{"formula": "monoclinic TiO", "xc": "r²SCAN+rVV10", "remark": "the magnetic order is undecided", "maximum on-site magnetic moment [μB]": 0.20, "magnetisation μ0M [T]": 0.00, "absolute DOS spin polarization at EF [%]": 0.0, "min(E_non-FM) − EFM [meV per magnetic atom]": -2}
{"formula": "NiAs-type VP", "sg": "P6_3/mmc, no. 194", "xc": "DFT-r2SCAN", "maximum on-site magnetic moment [μB]": 1.14, "magnetisation μ0M [T]": 0.00, "absolute DOS spin polarization at EF [%]": 0.0, "min(E_non-FM) − EFM [meV per magnetic atom]": -61}
{"formula": "layered LiCrO2", "sg": "R-3m", "measured": "ordered moment 2.68 μB (for Cr, neutron diffraction)", "xc": "r²SCAN+U", "maximum on-site magnetic moment [μB]": 2.41, "magnetisation μ0M [T]": 0.00, "min(E_non-FM) − EFM [meV per magnetic atom]": -45}
{"formula": "orthorhombic gadolinium iridium platinum hydride Gd2IrPtH4", "sg": "Amm2, no. 38", "xc": "DFT-r2SCAN", "remark": "the magnetic order is undecided", "maximum on-site magnetic moment [μB]": 6.93, "magnetisation μ0M [T]": 1.66, "absolute DOS spin polarization at EF [%]": 11, "min(E_non-FM) − EFM [meV per magnetic atom]": 1}
{"formula": "tetragonal V-Be compound VBe12", "sg": "I4/mmm, no. 139", "xc": "DFT-r2SCAN", "maximum on-site magnetic moment [μB]": 0.81, "magnetisation μ0M [T]": 0.00, "absolute DOS spin polarization at EF [%]": 0.0, "min(E_non-FM) − EFM [meV per magnetic atom]": -18}
{"formula": "tetragonal HfOBr", "sg": "P4/nmm, no. 129", "xc": "r²SCAN+rVV10", "maximum on-site magnetic moment [μB]": 0.31, "magnetisation μ0M [T]": 0.00, "min(E_non-FM) − EFM [meV per magnetic atom]": -5.1}
{"formula": "hexagonal lithium calcium nitride Li2Ca3N6", "sg": "P6_3/mcm, no. 193", "xc": "r²SCAN+rVV10", "remark": "the magnetic order is undecided", "maximum on-site magnetic moment [μB]": 0.06, "magnetisation μ0M [T]": 0.02, "absolute DOS spin polarization at EF [%]": 16, "min(E_non-FM) − EFM [meV per magnetic atom]": 3}
{"formula": "layered LiTiO2", "sg": "R-3m, no. 166", "xc": "DFT-r2SCAN", "remark": "the magnetic order is undecided", "maximum on-site magnetic moment [μB]": 0.65, "magnetisation μ0M [T]": 0.00, "absolute DOS spin polarization at EF [%]": 0.0, "min(E_non-FM) − EFM [meV per magnetic atom]": -3.5}
{"formula": "orthorhombic lithium iron oxide Li3FeO4", "sg": "Cmmm, no. 65", "xc": "r²SCAN+U", "maximum on-site magnetic moment [μB]": 2.53, "magnetisation μ0M [T]": 0.00, "absolute DOS spin polarization at EF [%]": 0.0, "min(E_non-FM) − EFM [meV per magnetic atom]": -5}
{"formula": "orthorhombic chromium aluminum boride Cr8Al3B6", "sg": "Cmmm, no. 65", "xc": "DFT-r2SCAN", "remark": "the magnetic order is undecided", "maximum on-site magnetic moment [μB]": 1.99, "magnetisation μ0M [T]": 0.22, "absolute DOS spin polarization at EF [%]": 34}
{"formula": "MnPt2", "sg": "Immm", "xc": "DFT-PBE", "maximum on-site magnetic moment [μB]": 3.51, "magnetisation μ0M [T]": 0.00, "absolute DOS spin polarization at EF [%]": 0.0, "min(E_non-FM) − EFM [meV per magnetic atom]": -211}
{"formula": "tetragonal Ba2AgTeO6", "sg": "I4/m, no. 87", "xc": "DFT-r2SCAN", "maximum on-site magnetic moment [μB]": 0.41, "magnetisation μ0M [T]": 0.00, "min(E_non-FM) − EFM [meV per magnetic atom]": -10.3}
{"formula": "YRu3Si2", "sg": "P6/mmm", "xc": "DFT-r2SCAN", "remark": "the magnetic order is undecided", "maximum on-site magnetic moment [μB]": 0.34, "magnetisation μ0M [T]": 0.12, "absolute DOS spin polarization at EF [%]": 22, "min(E_non-FM) − EFM [meV per magnetic atom]": 3}
{"formula": "tetragonal actinium hafnium nitride Ac3Hf2N6", "sg": "I4/mmm, no. 139", "xc": "DFT-r2SCAN", "remark": "the magnetic order is undecided", "maximum on-site magnetic moment [μB]": 0.23, "magnetisation μ0M [T]": 0.06, "absolute DOS spin polarization at EF [%]": 91, "min(E_non-FM) − EFM [meV per magnetic atom]": 0.1}
{"formula": "La2FeVO6", "sg": "P21/c", "xc": "r²SCAN+U", "maximum on-site magnetic moment [μB]": 3.95, "magnetisation μ0M [T]": 0.29, "min(E_non-FM) − EFM [meV per magnetic atom]": -59}
{"formula": "YCd2", "sg": "P6/mmm", "xc": "DFT-r2SCAN", "maximum on-site magnetic moment [μB]": 0.12, "magnetisation μ0M [T]": 0.04, "absolute DOS spin polarization at EF [%]": 25, "min(E_non-FM) − EFM [meV per magnetic atom]": 4.8}
{"formula": "BaCrTe2", "sg": "Cmcm", "xc": "r²SCAN+rVV10", "maximum on-site magnetic moment [μB]": 3.66, "magnetisation μ0M [T]": 0.00, "min(E_non-FM) − EFM [meV per magnetic atom]": -46.7}
{"formula": "MnCoNiGe", "sg": "F-43m", "measured": "MnCoNiGe (alloy, Fm-3m): saturation moment per atom 1.025 μB (5 K, magnetisation isotherm to 50 kOe)", "xc": "DFT-r2SCAN", "maximum on-site magnetic moment [μB]": 3.64, "magnetisation μ0M [T]": 1.44, "absolute DOS spin polarization at EF [%]": 36, "min(E_non-FM) − EFM [meV per magnetic atom]": 106}
{"formula": "hexagonal titanium selenide Ti3Se4", "sg": "P6_3/m, no. 176", "xc": "DFT-r2SCAN", "maximum on-site magnetic moment [μB]": 0.59, "magnetisation μ0M [T]": 0.00, "absolute DOS spin polarization at EF [%]": 9, "min(E_non-FM) − EFM [meV per magnetic atom]": -4}
{"formula": "MnGaH3", "sg": "Pm-3m", "xc": "DFT-r2SCAN", "maximum on-site magnetic moment [μB]": 3.15, "magnetisation μ0M [T]": 0.95, "absolute DOS spin polarization at EF [%]": 30, "min(E_non-FM) − EFM [meV per magnetic atom]": 110}
{"formula": "hexagonal La-Pd-Sn compound LaPdSn", "sg": "P6_3/mmc, no. 194", "xc": "DFT-r2SCAN", "maximum on-site magnetic moment [μB]": 0.11, "magnetisation μ0M [T]": 0.07, "absolute DOS spin polarization at EF [%]": 27, "min(E_non-FM) − EFM [meV per magnetic atom]": 4.7}
{"formula": "trigonal V-Mn-Fe-Co compound VMnFe2Co2", "sg": "P3m1, no. 156", "xc": "DFT-PBE", "maximum on-site magnetic moment [μB]": 2.27, "magnetisation μ0M [T]": 1.39, "absolute DOS spin polarization at EF [%]": 56}
{"formula": "tetragonal nickel tin selenide Ni6SnSe2", "sg": "I-4m2, no. 119", "xc": "r²SCAN+rVV10", "remark": "the magnetic order is undecided", "maximum on-site magnetic moment [μB]": 0.10, "magnetisation μ0M [T]": 0.03, "absolute DOS spin polarization at EF [%]": 6, "min(E_non-FM) − EFM [meV per magnetic atom]": 0.0}
{"formula": "tetragonal sodium nickel selenide NaNiSe", "sg": "P4/nmm, no. 129", "xc": "DFT-r2SCAN", "maximum on-site magnetic moment [μB]": 0.90, "magnetisation μ0M [T]": 0.22, "absolute DOS spin polarization at EF [%]": 100, "min(E_non-FM) − EFM [meV per magnetic atom]": 6}
{"formula": "B2 ZrCo", "sg": "Pm-3m", "xc": "DFT-r2SCAN", "maximum on-site magnetic moment [μB]": 1.50, "absolute DOS spin polarization at EF [%]": 56}
{"formula": "tetragonal barium ruthenium boride BaRuB", "sg": "P4/nmm, no. 129", "xc": "DFT-PBEsol", "maximum on-site magnetic moment [μB]": 0.08, "magnetisation μ0M [T]": 0.09, "absolute DOS spin polarization at EF [%]": 24}
{"formula": "tetragonal rhodium molybdenum oxide Rh2MoO6", "sg": "P4_2/mnm, no. 136", "xc": "r²SCAN+U", "maximum on-site magnetic moment [μB]": 0.69, "magnetisation μ0M [T]": 0.00, "absolute DOS spin polarization at EF [%]": 67}
{"formula": "layered LiVO2", "sg": "R-3m, no. 166", "xc": "r²SCAN+U", "remark": "the magnetic order is undecided", "maximum on-site magnetic moment [μB]": 1.48, "magnetisation μ0M [T]": 0.00}
{"formula": "tetragonal Hf-Au compound HfAu2", "sg": "I4/mmm, no. 139", "xc": "DFT-r2SCAN", "remark": "the magnetic order is undecided", "maximum on-site magnetic moment [μB]": 0.09, "magnetisation μ0M [T]": 0.04, "absolute DOS spin polarization at EF [%]": 28, "min(E_non-FM) − EFM [meV per magnetic atom]": 4}
{"formula": "cubic barium cobalt molybdenum oxide Ba2CoMoO6", "sg": "Fm-3m, no. 225", "measured": "ordered moment 2 μB (for Co, 4 K, neutron diffraction)", "xc": "r²SCAN+U", "maximum on-site magnetic moment [μB]": 2.64, "magnetisation μ0M [T]": 0.00, "min(E_non-FM) − EFM [meV per magnetic atom]": -9}
{"formula": "tetragonal potassium nickel selenide KNi2Se2", "sg": "I4/mmm, no. 139", "xc": "r²SCAN+rVV10", "maximum on-site magnetic moment [μB]": 0.94, "magnetisation μ0M [T]": 0.27, "absolute DOS spin polarization at EF [%]": 26, "min(E_non-FM) − EFM [meV per magnetic atom]": 7}
{"formula": "orthorhombic AgCrGeS4", "sg": "Imma, no. 74", "xc": "DFT-r2SCAN", "maximum on-site magnetic moment [μB]": 2.72, "magnetisation μ0M [T]": 0.00, "min(E_non-FM) − EFM [meV per magnetic atom]": -19}